DFT results

rhombohedral HfO₄V [No. 166] by r2SCAN meta-GGA → density 8.354 g/cm³, mean distance to the nearest neighbour 2.071 Å, lattice constant a 3.474 Å, lattice constant c 16.74 Å, mean distance from the V site to its 8 nearest neighbours 2.078 Å
rhombohedral NiPd [No. 166] by GGA-PBE → density 10.24 g/cm³, mean distance to the nearest neighbour 2.630 Å, lattice constant a 2.701 Å, lattice constant c 12.71 Å, shortest distance from Pd to another atom 2.630 Å
tetragonal Fe₅Mn₄Pt [No. 123] by GGA-PBEsol → density 10.32 g/cm³, mean distance to the nearest neighbour 2.420 Å, lattice constant a 2.756 Å, lattice constant c 14.70 Å, mean distance from the Mn site to its first shell of neighbours 2.485 Å
cubic DyNiSb [No. 216] by GGA-PBEsol → density 9.260 g/cm³, mean distance to the nearest neighbour 2.713 Å, lattice constant a 6.266 Å, mean distance from the Dy site to its 4 nearest neighbours 2.713 Å [experiment: a = 6.308 Å (diffraction)]
hexagonal CGe [No. 194] by PBE+D3(BJ) → density 3.988 g/cm³, mean distance to the nearest neighbour 1.864 Å, lattice constant a 3.228 Å, lattice constant c 7.809 Å, mean distance from the Ge site to its 3 nearest neighbours 1.864 Å
trigonal AlCu₂GaS₄ [No. 164] by GGA-PBE → density 3.764 g/cm³, mean distance to the nearest neighbour 2.222 Å, lattice constant a 3.609 Å, lattice constant c 13.77 Å, mean distance from the S site to its 4 nearest neighbours 2.377 Å
AuCu3-type Ga₃Sc by GGA-PBE → density 6.016 g/cm³, mean distance to the nearest neighbour 2.916 Å, lattice constant a 4.124 Å, mean distance from the Ga site to its 12 nearest neighbours 2.916 Å [experiment: a = 4.092 Å (cubic AuCu3-type, powder X-ray diffraction)]
LiZn [Cmmm] by GGA-PBEsol → density 4.145 g/cm³, mean distance to the nearest neighbour 2.664 Å
zinc blende SZn, (001) biaxial strain, ε = +2% by DFT-LDA → density 4.273 g/cm³, mean distance to the nearest neighbour 2.309 Å, shortest distance from S to its first shell of neighbours 2.309 Å, longest distance from S to its first shell of neighbours 2.309 Å, strain normal to the (001) plane -2.474 % [experiment: unstrained SZn (sphalerite, F-43m): density 4 g/cm³ (298 K)]
tetragonal IrNi₃Ti₄ [No. 123] by GGA-PBEsol → density 8.606 g/cm³, mean distance to the nearest neighbour 2.580 Å, lattice constant a 6.068 Å, lattice constant c 2.933 Å, mean distance from the Ni site to its 14 nearest neighbours 2.764 Å
NaMgAlS3 [C2/c] by r2SCAN meta-GGA → density 2.239 g/cm³, mean distance to the nearest neighbour 2.336 Å, lattice constant a 6.744 Å, lattice constant b 12.39 Å, lattice constant c 6.881 Å, β of the conventional cell 118.5 °
Cs2CuBiCl6 [P4/mmm] by GGA-PBEsol → density 4.306 g/cm³, mean distance to the nearest neighbour 2.731 Å, lattice constant a 5.341 Å, lattice constant c 10.15 Å, mean distance from the Cu site to its 6 nearest neighbours 2.572 Å